| crystal | space group | case | method | remark | result | experiment |
|---|---|---|---|---|---|---|
| monoclinic Cr$_3$PtAu$_4$ | P2/m | -1.2% strain applied along the [100] axis | PBEsol+DMFT | - | computed band gap 0.00 eV | - |
| tetragonal Fe$_{14}$CoNi | I4/mmm | - | r2SCAN | - | net magnetic moment 2.44 μB/atom | - |
| orthorhombic CoRu$_2$ | Cmcm | - | HSE06 | - | density of states within about 0.2 eV of the Fermi level 0.753 states/eV per atom | - |
| Ag2Al2S3Te | C2 | +1.6% uniaxial strain along [001] | evGW0@r2SCAN | - | computed band gap 2.90 eV | - |
| tetragonal Ga$_2$S$_2$Te | I4$_1$md | +1% axial strain along [100] at fixed cross-section | TASK | - | computed smallest direct gap 3.264 eV | - |
| monoclinic C$_8$H$_{10}$ | P2$_1$/c | - | HSE06+D3 | doubtful | hole mass (harmonic mean over directions) 6.519 m_e | - |
| cubic NaPbHfNbO$_6$ | F-43m | - | r2SCAN | - | formation energy -2.80 eV/atom | - |
| rhombohedral Cu$_3$AgAl$_4$O$_8$ | R-3m | - | PBEsol | - | bulk modulus 178 GPa | - |
| La2IrO5 | I4/m | -1.6% biaxial strain in the (100) plane | r2SCAN | - | lattice constant c 5.608 Å; density 7.880 g/cm³; mean distance to the nearest neighbour 2.093 Å; shortest distance from Ir to its first shell of neighbours 1.922 Å; longest distance from Ir to its first shell of neighbours 1.933 Å; strain normal to the (100) plane 1.224 % | - |
| USn3 | P4/mmm | +4.5% biaxial strain in the (110) plane | MGGAC | - | net magnetic moment 0.00 μB/atom | - |
| trigonal Al$_6$AsN$_5$ | P31m | - | LAK | - | mean electron effective mass 0.31 m_e | - |
| monoclinic Si$_4$H$_8$N$_2$S$_2$ | C2/c | (100) biaxial strain, ε = -1% | rVV10 | - | mean electron effective mass 1.18 m_e | - |
| monoclinic C$_2$H$_{12}$F$_6$N$_6$Ti | C2/m | - | r2SCAN+rVV10 | - | volume 9.3 Å³/atom | - |
| cubic Mn$_2$FeAs | F-43m | +1% strain applied along the [111] axis | PBEsol | - | density of states within about 0.2 eV of the Fermi level 0.780 states/eV per atom; mean Fermi velocity 1.665 10⁵ m/s; spin polarisation near the Fermi level 96.84 %; largest spin moment on one atom 2.634 μB; energy relative to the unstrained cell 1.054 meV/atom; uniaxial stress, positive in tension 3.061 GPa | - |
| CoNi2Ga | P4/mmm | - | PBEsol | - | density of states within about 0.2 eV of the Fermi level 1.085 states/eV per atom; mean Fermi velocity 2.086 10⁵ m/s; spin polarisation near the Fermi level -68.20 %; shear modulus (Hill average) 75.77 GPa; Young's modulus (Hill average) 202.4 GPa; elastic constant C11 240.5 GPa | - |
| tetragonal Ca$_3$Ag$_2$In | P4/mmm | - | rMS-RPBEl | - | computed band gap 0.00 eV | - |
| orthorhombic VMnCoPd | Pmmm | fixed VMnCoNi cell | LDA | - | orbital moment of the most magnetic element 0.015 μB | - |
| cubic MoCr$_4$Al | F-43m | +1.5% strain applied along the [110] axis | MS1 | - | density of states within about 0.2 eV of the Fermi level 0.521 states/eV per atom; energy relative to the unstrained cell 2.304 meV/atom; uniaxial stress, positive in tension 3.918 GPa | - |
| Cs2NaNF6 | Fm-3m | at 6 GPa | r2SCAN | doubtful | hole mass (harmonic mean over directions) 6.656 m_e | - |
| triclinic CdAuF$_5$ | P-1 | fixed CaAuF$_5$ cell | r2SCAN | - | hole mass (harmonic mean over directions) 2.133 m_e; shear modulus (Hill average) 12.73 GPa; Young's modulus (Hill average) 31.83 GPa; Poisson's ratio (Hill average) 0.251; longitudinal speed of sound in a polycrystal 2.600 km/s | - |
| Hf5SSe9 | P3m1 | - | r2SCAN | - | hole mass (harmonic mean over directions) 0.292 m_e | - |
| monoclinic C$_{12}$H$_4$Cl$_4$S$_4$ | P2$_1$/c | pressure: 2 GPa | HSE06+D3(BJ) | - | volume 13.1 Å³/atom | C12H4Cl4S4 (P21/c) at ambient pressure: volume 14.94 Å³/atom (123 K, diffraction) |
| RbFeCl3 | Pm-3m | - | MACE-MPA-0 (machine-learned potential) | - | shear modulus (Hill average) 18.23 GPa; Young's modulus (Hill average) 47.68 GPa; Poisson's ratio (Hill average) 0.308; longitudinal speed of sound in a polycrystal 4.477 km/s; transverse speed of sound in a polycrystal 2.358 km/s; elastic Debye temperature 268.1 K | - |
| 1T-PtS2 | P-3m1 | +3% biaxial strain in the (10-10) plane | rVV10 | - | volume 19.8 Å³/atom | unstrained PtS2 (P-3m1): volume 18.26 Å³/atom (diffraction) |